Na4CoTeO6 (P2/c): calculated and measured properties

Volume. Calculations give 11.58 Å³/atom with r²SCAN+U. Experiment gives 11.65 Å³/atom (293 K, diffraction).